Calculated properties

AsBi₂Pd₈ (P4/mmm) by r2SCAN → volume 17.1 Å³/atom
HgMnTe₂ (R3m) by r2SCAN+rVV10 → volume 26.9 Å³/atom
CrPtTi₂ (P4/mmm) by r2SCAN → volume 14.7 Å³/atom
Bi₂Cs₂PaS₆ (C2/m) by r2SCAN+rVV10 → volume 32.4 Å³/atom
Ag₃Br₂F₆Fe (C2) by r2SCAN+U → volume 17.3 Å³/atom
AgCa₂Si₂ (C2/m) by r2SCAN → volume 22.1 Å³/atom
TiCuAl (Imma) by r2SCAN → volume 14.5 Å³/atom
Fe₅Ni₆Rh (Cmmm) by r2SCAN → volume 11.4 Å³/atom
Ni₄Si₃Th₂Zn (P4̄m2) by r2SCAN → volume 15.8 Å³/atom
Cs2TiTe3 (Cmcm) by r2SCAN+rVV10 → volume 41.6 Å³/atom
KCdVCl6 (Cc) by r2SCAN+U+rVV10 → volume 27.1 Å³/atom
C₁₈H₃₀F₂O₂P₂ (P1̄) by r2SCAN+rVV10 → volume 8.5 Å³/atom
Ge₂La₃Zn₄ (C2/m) by r2SCAN → volume 23.2 Å³/atom
hcp cesium by r2SCAN → volume 124.5 Å³/atom; vs experimental value: Cs (Im-3m): volume = 110.45 Å³/atom (5 K, diffraction)
Pd₂Sr₆Zn (P3̄1m) by r2SCAN → volume 40.7 Å³/atom
AlBa₂Sn₂ (Ibam) by r2SCAN → volume 37.5 Å³/atom
CrPt₁₂V₃ (P4/mmm) by r2SCAN → volume 14.8 Å³/atom
Al₇Ni₃ (Im3̄m) by r2SCAN → volume 14.3 Å³/atom
Ge₃N₃Sc₂Ti₄ (C2/c) by r2SCAN → volume 13.5 Å³/atom
CuGaRh₂Sc₄ (R3̄m) by r2SCAN → volume 17.2 Å³/atom
As₄Ir₃NiSr₂ (P4̄m2) by r2SCAN → volume 18.7 Å³/atom
Br₃CoH₄N (P1̄) by r2SCAN+U+rVV10 → volume 16.1 Å³/atom
FeNiRuTa (Pmmm) by r2SCAN → volume 13.3 Å³/atom
Al₂GaMn (I4/mmm) by r2SCAN → volume 14.6 Å³/atom
CoC₄O₄·6H₂O (P2₁/c) by r2SCAN+U+rVV10 → volume 8.5 Å³/atom
Fe₂P₂Sc (I4/mmm) by r2SCAN → volume 12.6 Å³/atom
Rh₉Sc₂Ta (P4/mmm) by r2SCAN → volume 14.7 Å³/atom
I₄K₁₂O₃S (Im3̄m) by r2SCAN+rVV10 → volume 31.8 Å³/atom
BaS₄Sb₂ (Cc) by r2SCAN+rVV10 → volume 27.6 Å³/atom; vs experimental value: BaS4Sb2 (P21/c): volume = 26.58 Å³/atom (diffraction)
Tl3AcU2Te6 (C2/m) by r2SCAN+rVV10 → volume 37.0 Å³/atom
Y3Mg2Au3Zn (Amm2) by r2SCAN → volume 21.9 Å³/atom
FMnO₃Sr₂ (P4/nmm) by r2SCAN+U → volume 13.8 Å³/atom